- Ruddlesden–Popper TiLaKO₄: DFT-PBEsol average volume per atom 14.0 Å^3/atom; vs expt.: volume 14.20 Å³/atom (298 K, diffraction)
- Ga₂InP₃ (Imm2), (010) slab, 5.9 Å thick film: DFT-PBE VBM depth below vacuum 5.30 eV
- AlGa₂InO₆ (R3), neutral vacant gallium site (Va_Ga) (site 1 of 2), supercell size: 40 atoms, reference: pure elements: PET-OMat-S (machine-learned potential) formation enthalpy 8.27 eV
- fluorite-type titanium dihydride, neutral vacant titanium site (Va_Ti), 48 atoms per supercell: DFT-r2SCAN DOS within ~0.4 eV of EF 0.406 states/eV per atom
- cubic Laves phase Ir₂Y, neutral antisite iridium on the yttrium sublattice (Ir_Y), 24-atom supercell, Y-rich conditions: LAK (remark: doubtful: it includes the strain energy of another functional's geometry) formation enthalpy 4.62 eV
- InBi₂Sb₃Te₉ (Cm), sheet, 2-layer-thick film: r2SCAN+D4 (remark: doubtful) VBM depth below vacuum 5.11 eV
- V₂InMnO₈ (C2/m): DFT-PBE CBM effective mass 6.90 m_e
- MnAu2 (I4/mmm), (001) surface, 4.3 Å film: DFT-PBEsol surface energy γ 1.48 J/m²
- AlVO₄ (aluminium vanadate) (I4̄m2), lead atom occupying an aluminum lattice site (Pb_Al), substitution level 1/5: DFT-PBE (remark: doubtful) average bond length at the dopant site (6 nearest neighbors) 2.267 Å
- SiO2 (C2), B substituting for Si (site 1 of 3), 1 in 8: DFT-PBEsol total spin moment per cell 1 μB, maximum site-projected spin moment 0.222 μB
- AlTaO₄ (aluminium tantalate) (C2/m), (001) slab, 12.4 Å thick film: DFT-PBE ⟨dNN⟩ 1.879 Å, film thickness t from the outermost nuclear positions 10.85 Å, shortest interatomic distance 1.804 Å
- Al₄AsP₃O₁₆ (I4̄): HSE06@PBE calculated E_gap 6.97 eV